First-principles data

NbAu3 (Fm-3m)
functional: DFT-PBE
near-Fermi-level density of states (DOS, window half-width ≈ 0.4 eV): 0.506 states/eV per atom
highest Γ-point phonon frequency of the simulation cell: 139.8 cm-1
unscreened plasma energy averaged over polarisation directions: 4.156 eV
product of resistivity and electron mean free path, averaged over directions: 14.49 10⁻¹⁶ Ω m²

NiAs-type titanium arsenide, (11-20) facet, 3.6 Å film
functional: DFT-PBE
near-Fermi-level density of states (DOS, window half-width ≈ 0.4 eV): 0.697 states/eV per atom

Fe2P-type Pt2Ge (P-62m)
functional: rSCAN
near-Fermi-level density of states (DOS, window half-width ≈ 0.4 eV): 0.211 states/eV per atom

NbMoS4 (P-6m2)
functional: DFT-PBE
near-Fermi-level density of states (DOS, window half-width ≈ 0.4 eV): 0.362 states/eV per atom

Ir3CoCu2Al6 (No. 38)
functional: DFT-PBE
near-Fermi-level density of states (DOS, window half-width ≈ 0.4 eV): 0.352 states/eV per atom

ordered Hf0.75Zr0.25N (No. 221), neutral missing N atom (next to 4 Hf and 2 Zr), 32-atom cell
functional: DFT-r2SCAN
near-Fermi-level density of states (DOS, window half-width ≈ 0.4 eV): 0.307 states/eV per atom

SnGeSi (No. 156)
functional: DFT-r2SCAN
near-Fermi-level density of states (DOS, window half-width ≈ 0.4 eV): 0.056 states/eV per atom

HfZrTiN3 (No. 44), neutral Ti antisite on the Zr site, 30-atom cell
functional: DFT-PBEsol
near-Fermi-level density of states (DOS, window half-width ≈ 0.4 eV): 0.394 states/eV per atom

TaWO4 (No. 65), Br on the O site (next to 2 Ta and 1 W), 6.25% Br
functional: DFT-PBE
near-Fermi-level density of states (DOS, window half-width ≈ 0.4 eV): 0.509 states/eV per atom

PdPt3Se8 (No. 148)
functional: DFT-PBEsol
near-Fermi-level density of states (DOS, window half-width ≈ 0.4 eV): 0.585 states/eV per atom
alloy formation enthalpy from the Pa-3 parent compounds PdSe2 and PtSe2: -0.687 meV atom⁻¹

Mg2Pr (Fd-3m)
functional: DFT-r2SCAN
near-Fermi-level density of states (DOS, window half-width ≈ 0.4 eV): 1.700 states/eV per atom
DOS spin polarization near E_F: 57.09 %
maximum local spin moment: 2.477 μB
lab value: ordered moment 2 μB (for Pr, neutron powder diffraction)

Co3Ag (Pm-3m)
functional: DFT-PBEsol
near-Fermi-level density of states (DOS, window half-width ≈ 0.4 eV): 1.185 states/eV per atom
DOS spin polarization near E_F: -75.98 %
maximum local spin moment: 1.723 μB
mixing energy relative to Ag and Co in the Fm-3m structure: 347.8 meV atom⁻¹

TaW3GeSi7 (Cm)
functional: DFT-PBE
near-Fermi-level density of states (DOS, window half-width ≈ 0.4 eV): 0.221 states/eV per atom

FeAl6 (No. 63), neutral B interstitial, 28-atom cell
functional: revTPSS
near-Fermi-level density of states (DOS, window half-width ≈ 0.4 eV): 0.370 states/eV per atom

calcium ruthenium trioxide (CaRuO3) (No. 62)
functional: DFT-r2SCAN
near-Fermi-level density of states (DOS, window half-width ≈ 0.4 eV): 0.313 states/eV per atom
DOS spin polarization near E_F: -88.30 %
maximum local spin moment: 1.123 μB

Sr4Sn2BiSbP4 (No. 42), Ba on the Sr site (next to 5 P and 1 Sn), 1 in 8
functional: PBE+D3
near-Fermi-level density of states (DOS, window half-width ≈ 0.4 eV): 0.319 states/eV per atom

NiCu2Zn (No. 123)
functional: DFT-r2SCAN
near-Fermi-level density of states (DOS, window half-width ≈ 0.4 eV): 0.290 states/eV per atom

Ge3Si2C (No. 156), Sb on the Si site (site 1 of 2), 1 in 8
functional: DFT-PBEsol
near-Fermi-level density of states (DOS, window half-width ≈ 0.4 eV): 0.161 states/eV per atom

Sn2CSi (No. 115), Bi on the Sn site, 1 in 16
functional: DFT-PBEsol
near-Fermi-level density of states (DOS, window half-width ≈ 0.4 eV): 0.179 states/eV per atom

ZrMoS3Te (No. 156), I on the S site (site 3 of 6), 16.7% I
functional: DFT-PBE
remark: doubtful
near-Fermi-level density of states (DOS, window half-width ≈ 0.4 eV): 0.398 states/eV per atom

CuBiOTe (No. 129), Sb on the Te site, 1 in 8
functional: PBE+D3(BJ)
near-Fermi-level density of states (DOS, window half-width ≈ 0.4 eV): 0.185 states/eV per atom

ordered Hf0.5Ti0.5N (No. 123), C on the N site (next to 2 Hf and 4 Ti), 1 in 16
functional: DFT-PBEsol
near-Fermi-level density of states (DOS, window half-width ≈ 0.4 eV): 0.390 states/eV per atom

ZrMoS4 (No. 187), Cl on the S site (next to 3 Zr), under -1.6% of biaxial strain in the (0001) plane, 1 in 16
functional: r2SCAN+D3(BJ)-ATM
near-Fermi-level density of states (DOS, window half-width ≈ 0.4 eV): 0.247 states/eV per atom

SnSi2Ge3 (No. 156), neutral Sn antisite on the Si site (site 2 of 2), 24-atom cell
functional: DFT-PBEsol
near-Fermi-level density of states (DOS, window half-width ≈ 0.4 eV): 0.091 states/eV per atom